DFT results

compound & symmetry & case & method & remark & result & experimental value \\
\hline
F$_{6}$In$_{2}$Ti & C2/m, no. 12 & +4.5% shear deformation between [001] and [010] & DFT (LDA) & doubtful: the cells may differ in a second way, such as a distortion that only some of them made, so their differences needn't come from the stated change & τ$_{shear}$ -0.165 GPa & - \\
titanium monosulfide & P-6m2, no. 187 & - & vdW-DF2 & - & atomic volume 16.2 Å³ per atom & TiS (R-3m): volume 14.86 Å³/atom (diffraction) \\